| crystal | symmetry | case | method | remark | result | experiment |
|---|---|---|---|---|---|---|
| ordered Ba2.5Sr1.5CaZn | I4mm | I4mm configuration, 47% heteroatomic pairs | r²SCAN+SOC | doubtful: it includes the strain energy of another functional's geometry | ΔE vs. Imm2 order -9.003 meV/atom | - |
| TiSiO4 | Cmmm | constrained to the GeSiO4 lattice | DFT-LDA | - | theoretical band gap 1.1 eV | - |
| Ni7Hf | P-6m2 | shear strain of +3.6% between the [1-100] and [0001] directions | vdW-DF2 | - | magnetic moment 0.1 μB per atom | - |
| Ga2Te2S3 | C2/m | - | HSE06+D3 | - | theoretical band gap 1.2 eV | - |
| ordered RbGeP0.5As0.5 | P3m1 | - | HSE12s | - | theoretical smallest valence-to-conduction band gap at the same k-point 0.961 eV | - |
| HfNb2P | Cmcm | at 10 GPa | r2SCAN meta-GGA | - | density of states N(E) averaged over approximately EF ± 0.2 eV 0.406 states/eV per atom | - |
| HfCs2O3 | Cmcm | - | DD-RSH-CAM | - | theoretical smallest valence-to-conduction band gap at the same k-point 6.992 eV | - |
| Mn3Si | P63/mmc | - | r2SCAN meta-GGA | not the ground state; doubtful | average volume per atom 13 Å³/atom | Mn3Si (Fm-3m): volume 11.67 Å³/atom (diffraction) |
| SrH2S2 | P-3m1 | - | DFT-LDA | - | G_VRH 7.26 GPa; Hill Young's modulus EH 19.53 GPa; elastic modulus C11 38.41 GPa; elastic modulus C12 24.93 GPa; elastic modulus C13 12.03 GPa | - |
| SrCuCd2F8 | Cmmm | - | GGA-PBEsol | - | ΔEf -2.4 eV atom⁻¹ | - |
| VS2 | P-6m2 | - | r²SCAN+SOC | - | magnetic moment 0.3 μB per atom | - |
| CoNiIn2 | P3m1 | - | rSCAN | doubtful: it relaxed to a cell whose proportions differ from the given one's by over 8% | density of states N(E) averaged over approximately EF ± 0.2 eV 0.490 states/eV per atom; average Fermi velocity 4.258 10⁵ m/s; spin polarization near the Fermi level -38.82 %; highest spin moment of any atom 1.969 μB | - |
| Ge2H6Zn | P21/c | - | rVV10 | - | CBM effective mass 0.43 m_e | - |
| Pd5S | C2/m | - | GGA-PBEsol | - | average volume per atom 14 Å³/atom | - |
| VGaO4 | C2/m | - | LAK | doubtful: it includes the strain energy of another functional's geometry | ΔEf -2.4 eV atom⁻¹ | - |
| Ni7Nb | Fm-3m | - | GGA-PBEsol | - | magnetic moment 0.1 μB per atom | - |